## ordered Sc0.5In0.5N (No. 166)
DFT (PBE) results
a-axis lattice constant: 3.286 Å
c lattice constant: 15.77 Å
crystallographic density Dx: 6.347 g/cm³
mean nearest-neighbour distance: 2.288 Å
smallest first-neighbour distance of nitrogen: 2.268 Å
maximum distance from N to its first-shell neighbors: 2.348 Å

## Li4Cd2CS2 (P4/mmm), at 1.5 GPa
DFT (PBE) results
a-axis lattice constant: 4.490 Å
c lattice constant: 6.852 Å
crystallographic density Dx: 3.951 g/cm³
mean nearest-neighbour distance: 2.299 Å
average distance from the Li site to its first coordination shell: 2.777 Å

## Fe2BiLaO6 (No. 146), spins alternating (0001) planes
DFT (r2SCAN) results
a-axis lattice constant: 5.578 Å
c lattice constant: 13.63 Å
crystallographic density Dx: 7.535 g/cm³
mean nearest-neighbour distance: 2.046 Å

## ordered InSe0.875S0.125 (No. 156)
PBE+D3(BJ) results
a-axis lattice constant: 4.019 Å
c lattice constant: 33.09 Å
crystallographic density Dx: 5.395 g/cm³
mean nearest-neighbour distance: 2.646 Å
smallest first-neighbour distance of sulfur: 2.568 Å
maximum distance from S to its first-shell neighbors: 2.568 Å

## PtLi2 (No. 191)
DFT (PBEsol) results
remark: doubtful
a-axis lattice constant: 4.143 Å
experimental value: a = 4.186, c = 2.661 Å (diffraction)

## Li4GeO4 (Cmcm)
DFT (PBEsol) results
a-axis lattice constant: 7.782 Å
b lattice parameter: 7.328 Å
c lattice constant: 6.045 Å
crystallographic density Dx: 3.167 g/cm³
mean nearest-neighbour distance: 1.845 Å
experimental value: a = 7.772 Å (polycrystal, powder X-ray Rietveld refinement, on the paper's own axes)

## Li2TaSbO6 (R3)
DFT (PBEsol) results
a-axis lattice constant: 5.141 Å
c lattice constant: 13.69 Å
crystallographic density Dx: 6.560 g/cm³
mean nearest-neighbour distance: 1.968 Å
smallest first-neighbour distance of lithium: 1.982 Å
maximum distance from Li to its first-shell neighbors: 2.008 Å

## ordered W0.6Mo0.4 (No. 69), -1% biaxial strain in the (001) plane
DFT (PBEsol) results
a-axis lattice constant: 3.114 Å
b lattice parameter: 4.404 Å
c lattice constant: 22.46 Å
crystallographic density Dx: 16.03 g/cm³
mean nearest-neighbour distance: 2.697 Å
smallest first-neighbour distance of tungsten: 2.697 Å

## Sr2HfRuO6 (C2/m)
DFT (PBEsol) results
a-axis lattice constant: 9.745 Å
b lattice parameter: 5.626 Å
c lattice constant: 5.674 Å
crystallographic density Dx: 7.214 g/cm³
mean nearest-neighbour distance: 2.095 Å
lattice angle β of the conventional cell: 125.4 deg

## CoMn2F9 (No. 164)
PBE+U results
a-axis lattice constant: 5.514 Å
c lattice constant: 6.664 Å

## Pt2Pd2GeSi (Cm), +2.4% uniaxial strain along [010]
DFT (r2SCAN) results
a-axis lattice constant: 7.197 Å
b lattice parameter: 4.051 Å
c lattice constant: 13.26 Å
crystallographic density Dx: 12.16 g/cm³
mean nearest-neighbour distance: 2.446 Å
smallest first-neighbour distance of palladium: 2.411 Å

## cubic TaBiBa2O6 (No. 225)
DFT (PBE) results
a-axis lattice constant: 8.678 Å
crystallographic density Dx: 7.730 g/cm³
mean nearest-neighbour distance: 2.250 Å
smallest first-neighbour distance of tantalum: 2.003 Å
maximum distance from Ta to its first-shell neighbors: 2.003 Å

## CoIr2O6 (No. 15)
PBE+U results
a-axis lattice constant: 10.41 Å
b lattice parameter: 9.111 Å
c lattice constant: 5.265 Å
lattice angle β of the conventional cell: 100.6 deg

## hexagonal diiron phosphide, no spin
DFT (PBEsol) results
a-axis lattice constant: 5.601 Å
c lattice constant: 3.436 Å
crystallographic density Dx: 7.614 g/cm³
mean nearest-neighbour distance: 2.170 Å
experimental value: Fe2P (P-62m): a = 5.852, c = 3.453 Å, density = 6.85 g/cm³

## Co2GeS2Se (P21), +2.4% biaxial strain in the (010) plane
DFT (PBEsol) results
a-axis lattice constant: 5.654 Å
b lattice parameter: 5.473 Å
c lattice constant: 5.663 Å
crystallographic density Dx: 6.325 g/cm³
mean nearest-neighbour distance: 2.272 Å
smallest first-neighbour distance of selenium: 2.362 Å

## iron(II) selenide (No. 67), +1% biaxial strain in the (001) plane
rev-vdW-DF2 results
a-axis lattice constant: 5.137 Å
b lattice parameter: 5.231 Å
c lattice constant: 5.514 Å
crystallographic density Dx: 6.043 g/cm³
mean nearest-neighbour distance: 2.333 Å
smallest first-neighbour distance of iron: 2.333 Å
experimental value: FeSe (Cmme): a = 5.309, b = 5.331, c = 5.487 Å (50 K, neutron powder diffraction, on the paper's own axes); unstrained FeSe (P4/nmm): density = 6.7 g/cm³ (300 K)

## zeta-dimanganese nitride
DFT (PBE) results
a-axis lattice constant: 4.387 Å
b lattice parameter: 5.543 Å
c lattice constant: 4.816 Å
crystallographic density Dx: 7.026 g/cm³
mean nearest-neighbour distance: 1.922 Å
smallest first-neighbour distance of manganese: 1.922 Å
experimental value: Mn2N (phase not stated): density = 6.51 g/cm³ (X-ray)

## RuVS4 (No. 14), at 5 GPa
DFT (PBE) results
a-axis lattice constant: 5.700 Å
b lattice parameter: 5.683 Å
c lattice constant: 5.686 Å
crystallographic density Dx: 5.054 g/cm³
mean nearest-neighbour distance: 2.251 Å
mean distance d_avg of the 6 nearest atoms from the V site: 2.419 Å

## TiPBr (No. 156), -1% biaxial strain in the (0001) plane
PBE+D3(BJ) results
a-axis lattice constant: 3.456 Å
c lattice constant: 5.912 Å
crystallographic density Dx: 4.311 g/cm³
mean nearest-neighbour distance: 2.475 Å
smallest first-neighbour distance of titanium: 2.376 Å
maximum distance from Ti to its first-shell neighbors: 2.673 Å

## WGeSi (C2/m), -2.4% biaxial strain in the (010) plane
DFT (r2SCAN) results
a-axis lattice constant: 12.35 Å
b lattice parameter: 3.314 Å
c lattice constant: 8.425 Å
crystallographic density Dx: 11.45 g/cm³
mean nearest-neighbour distance: 2.563 Å
smallest first-neighbour distance of germanium: 2.566 Å

## AuCu5Sn6 (C2/m), +1.5% uniaxial strain along [100]
DFT (PBEsol) results
a-axis lattice constant: 21.93 Å
b lattice parameter: 4.113 Å
c lattice constant: 5.090 Å
crystallographic density Dx: 8.875 g/cm³
mean nearest-neighbour distance: 2.613 Å
smallest first-neighbour distance of gold: 2.545 Å

## Cr3Li2O7 (No. 11)
PBE+U results
a-axis lattice constant: 7.612 Å
b lattice parameter: 3.701 Å
c lattice constant: 9.204 Å
lattice angle β of the conventional cell: 97.70 deg

## MnSnBi (Fmmm)
DFT (PBE) results
a-axis lattice constant: 5.619 Å
b lattice parameter: 9.804 Å
c lattice constant: 9.877 Å
crystallographic density Dx: 9.342 g/cm³
mean nearest-neighbour distance: 2.907 Å
smallest first-neighbour distance of manganese: 2.809 Å

## WNbS2Se2 (No. 6)
PBE+D3(BJ) results
a-axis lattice constant: 5.675 Å
b lattice parameter: 3.280 Å
c lattice constant: 12.41 Å
crystallographic density Dx: 7.174 g/cm³
mean nearest-neighbour distance: 2.474 Å
lattice angle β of the conventional cell: 90.00 deg

## ordered GaP0.5Sb0.25As0.25 (No. 8)
DFT (PBEsol) results
a-axis lattice constant: 14.85 Å
b lattice parameter: 3.992 Å
c lattice constant: 6.909 Å
crystallographic density Dx: 4.921 g/cm³
mean nearest-neighbour distance: 2.408 Å
lattice angle β of the conventional cell: 117.6 deg

## Sn2Au3Co3 (No. 38)
DFT (PBEsol) results
remark: doubtful
a-axis lattice constant: 4.081 Å
c lattice constant: 11.20 Å

## ordered CdS0.25Se0.25Te0.5 (No. 6), at 4 GPa
DFT (PBEsol) results
a-axis lattice constant: 7.045 Å
b lattice parameter: 4.293 Å
c lattice constant: 7.415 Å
crystallographic density Dx: 6.042 g/cm³
mean nearest-neighbour distance: 2.565 Å
smallest first-neighbour distance of sulfur: 2.465 Å

## Cd8SSe4Te3 (P3m1), -0.5% biaxial strain in the (0001) plane
DFT (PBE) results
a-axis lattice constant: 4.450 Å
c lattice constant: 29.37 Å
crystallographic density Dx: 5.373 g/cm³
mean nearest-neighbour distance: 2.703 Å
smallest first-neighbour distance of cadmium: 2.567 Å
maximum distance from Cd to its first-shell neighbors: 2.867 Å

## MnCaSb2 (No. 129)
DFT (PBE) results
a-axis lattice constant: 4.334 Å
c lattice constant: 10.85 Å

## Mn2SbBi (P-6m2)
DFT (PBE) results
a-axis lattice constant: 4.205 Å
c lattice constant: 5.700 Å
crystallographic density Dx: 8.384 g/cm³
mean nearest-neighbour distance: 2.784 Å

## Al2Ga4N5P (No. 156)
DFT (r2SCAN) results
a-axis lattice constant: 3.259 Å
c lattice constant: 16.18 Å
crystallographic density Dx: 4.842 g/cm³
mean nearest-neighbour distance: 1.956 Å

## Al2Ni9Pd (No. 123)
DFT (PBE) results
a-axis lattice constant: 3.588 Å
c lattice constant: 10.70 Å